Simulation summary

According to r2SCAN-D4/SMD//B3LYP-D4, the aqueous cleavage of the Si-N bond of Si(NH2)3-NHSiH3 (a cluster model of silicon nitride) by HO2⁻ (keeping its O-O bond) (with 3 extra explicit water molecules and 1 M etchant, via an associative route) (remark: this method missed its lab check; ωB97M-V's Si-N barriers are far below those from measured etch rates) has a Gibbs energy barrier at 25 °C (largest rise from the reactants or any minimum reached first) of 47.8 kJ/mol and a log10 of the Eyring rate per bond in s⁻¹ (25 °C, 1 mol/L of etchant) of 4.4.
According to harmonic transition-state theory on RPBE//rev-vdW-DF2, AlClI₂* ⟶ AlClI* + I* at the Al-terminated (110) facet of γ-phase TiAl (remark: no saddle was found on the path) has a log10 of the forward rate constant in s⁻¹ (200 °C) of 12.6, a log10 of the forward rate constant in s⁻¹ (300 °C) of 12.8, a log10 of the forward rate constant in s⁻¹ (400 °C) of 12.9, a log10 of the backward rate constant in s⁻¹ (300 °C, per site at unit coverages) of 11.8 and a log10 of the reaction probability per collision from the gas (300 °C) of 0.0.
At the RPBE on rescaled r2SCAN geometries level, a self-supporting film (orientation (010), thickness 0.62 nm) of titanium disilicide (space group Fddd) (a < b < c, 9 atomic layers thick, both surfaces Si-terminated and cut 0.72 Å above the next Ti layer, ordered Cl adlayer of 4.9 atoms/nm² on the top surface) (remark: not checked against measurements) shows an adsorption energy per Cl atom (against ½ Cl2, negative if bound, without zero-point energy) of -2.14 eV.
According to HSE06 on r2SCAN+rVV10 geometries, wurtzite AlN doped with Sc (41.7% of all cation sites), with the dopants restricted to alternating c-planes (no applied stress, Al₂₈Sc₂₀N₄₈ supercell, polarization reversed uniformly by way of the layered hexagonal phase) (remark: not checked against measurements) has a switching barrier of 77.0 meV per formula unit.
According to PBEsol ΔSCF on r2SCAN+rVV10 geometries, a C atom (in C5HF6O2; bonded to H and 2 C) of reacted hexafluoroacetylacetone (enol) (split into C5HF6O2 (on Al) and H (on O)) on pristine α-Al₂O₃(0001) (adsorbed at a surface density of 0.73 × 10¹⁴ per cm²) (remark: not checked against measurements; other products may be lower; less sure, as electrons probably drifted into a level that the hole pulls down) has a core-level C 1s binding-energy shift (relative to C bonded to H and 2 C in gaseous Hhfac) of -0.96 eV.
At the DFT-r2SCAN level, an In atom (neighbours O at 2.11, 2.13, 2.15, 2.22 and 2.27 Å; H at 1.82 Å; nearest metal Zn at 3.17 Å; 1.82 Å from the defect) at interstitial H (charge -1; as H on metal; nearest metals In at 1.8 Å, In at 2.1 Å, Zn at 2.2 Å, Zn at 2.8 Å and Ga at 3.0 Å) in amorphous InGaZnO_x (In/Ga/Zn molar ratio 4/1/1) (remark: not checked against measurements; a learned potential made the glass; the structure isn't a minimum in HSE06; usually not the lowest form at this charge; without the cell's charged background, about 0.2 eV higher per unit of positive charge; with the core hole its sign may differ) shows an initial-state In 1s binding-energy shift (relative to its element's mean in the defect-free film) of -0.27 eV and an initial-state In 1s binding-energy shift (relative to the same atom without the defect) of -0.19 eV.
According to DFT-r2SCAN, LaZn2 (space group Imma) (axes a < c < b) has a lattice constant a of 4.673 Å, a lattice constant b of 7.614 Å and a lattice constant c of 7.459 Å. Experiment gives it a = 4.689, b = 7.638, c = 7.593 Å (diffraction, on the paper's own axes).
According to r2SCAN + T-matrix, scandium on the carbon site in 3C-silicon carbide (q = +1, Sc displaced from the lattice site on relaxation, similar to a vacancy–interstitial complex) (remark: not checked against measurements; the defect's scattering is probably a little low; a weak resonance can come from the cell's size) has a resonant phonon-scattering frequency of 6.3 THz.
At the DFT-r2SCAN level, interstitial H near the interface of SiO₂ on Si₀.₇₅Ge₀.₂₅(110) strained to Si (0.1 Å into the Si0.75Ge0.25 from interface 2, bonded to 1 O at charge +1, bonded to 1 Si at charge -1, Fermi level at the VBM of Si0.75Ge0.25, against H2 molecules) (remark: one site in one model; not checked against measurements) shows a formation energy (charge 0) of 1.35 eV and a formation energy (charge -1) of 1.42 eV.
At the RPBE//rev-vdW-DF2 level, the dissociation of adsorbed CH₃OH into adsorbed CH₃ and OH on the Si-terminated CoSi₂(111) surface shows an activation barrier from the adsorbed reactant of 1.07 eV and an energy of the transition state relative to the gas-phase reactant of 1.02 eV.
At the a collision-limit estimate on PBE0-D3(BJ) level, the gas-phase reaction [GaH2(vinyl)]2 → 2 GaH2(vinyl) (remark: not checked against measurements) shows a log10 of an upper bound on the high-pressure rate constant in s⁻¹ (200 °C) of 8.6, a log10 of an upper bound on the high-pressure rate constant in s⁻¹ (300 °C) of 10.5 and a log10 of an upper bound on the high-pressure rate constant in s⁻¹ (400 °C) of 11.8.
At the ωB97X-D3(BJ) level, gaseous GeMe3(OH)⁺ (doublet, cation of: hydroxytrimethylgermane) shows a largest C-Ge-O angle of 117 degrees.
At the HISS level, a Ga DB backed by three N atoms near the interface of SiO₂ with the polar faces of GaN (0.7 Å into the GaN from interface 1, the Ga face, (0001), of GaN against SiO2, total charge 0, reaction: Ga• + H2 → Ga-H + H) (remark: one path at one site in one model; the released atom ends up bonded, not free; more than one step, with one saddle converged; the reactants have a lower arrangement; not checked against measurements) shows a forward barrier of 0.69 eV.
At the CCSD(T)//ωB97X-D3(BJ) level, dissociative electron attachment to gas-phase SiF₂Br₂ yielding F⁻ and SiFBr₂ (remark: not checked against measurements) shows a thermochemical threshold energy at 0 K of 3.34 eV.
At the r2SCAN+rVV10 level, lone Re atom on a substrate-free pristine 1H-MoSe₂ single layer (at the saddle point for penetration through the sheet) shows a distance from the sheet's mid-plane of 2.28 Å, a Bader charge of Re of 0.40 e, a Hirshfeld moment of Re of 1.88 μB, a net spin moment of 3 μB, a shortest Re-Se distance of 2.32 Å and a shortest Re-Mo distance of 2.45 Å.
According to RPBE on r2SCAN geometries, the platinum interstitial in tantalum monocarbide (space group Fm3̄m) (remark: not checked against measurements; it pushes an atom of C off its site) has a solution energy (against bulk Pt) of 8.43 eV.